Formula	Symmetry	Case	Theory	Remark	Result	experiment
MgMn$_2$GeO$_6$	R3	-	r²SCAN	-	largest spin moment on one atom 4.397 μB	-
SnMn$_3$STe$_3$	P3m1	-	WC	-	largest spin moment on one atom 4.603 μB	-
Li$_2$CoCrO$_4$	C2/m	+0.5% uniaxial strain parallel to [001]	WC	-	largest spin moment on one atom 2.477 μB	-
HgMn$_6$S$_7$	I-4m2	-	r²SCAN	-	largest spin moment on one atom 4.477 μB	-
CdMnS$_2$	Cm	+1% biaxial strain parallel to (100), zero out-of-plane strain	LDA	-	largest spin moment on one atom 4.296 μB	-
Li$_2$FeAlO$_4$	Pmn2$_1$	-	PBEsol	-	largest spin moment on one atom 3.887 μB	-
CoMn$_2$VO$_6$	R3	-	HSE06	doubtful	largest spin moment on one atom 4.270 μB	-
MnPb3S2Te2	R-3m	-	Hartree-Fock	-	largest spin moment on one atom 4.754 μB	-
Fe$_3$GaZn$_2$	P4/mmm	-	PBEsol	-	largest spin moment on one atom 2.239 μB; orbital moment of the most magnetic element 0.073 μB	-
TiMnCrO$_6$	P312	applied [0001]–[1-100] shear of +2.4%	r²SCAN	not the ground state	largest spin moment on one atom 2.784 μB	-
Nd2Zr2O7	C2/m	on the lattice of Gd2Zr2O7	PBEsol	-	largest spin moment on one atom 2.809 μB	unstrained Nd2Zr2O7 (pyrochlore, Fd-3m): ordered moment 1.15 μB (for Nd, neutron powder diffraction)
Cd$_3$MnTe$_4$	R3m	AFM, alternating (0001) planes	PBEsol	-	largest spin moment on one atom 4.254 μB; energy relative to the ferromagnetic start -1.02 meV per Mn atom	-